C11H7ClFN3O (Cc): theory against experiment

Volume. Calculations give 10.49 Å³/atom with r2SCAN+rVV10. In the lab it is 11.00 Å³/atom (120 K, diffraction).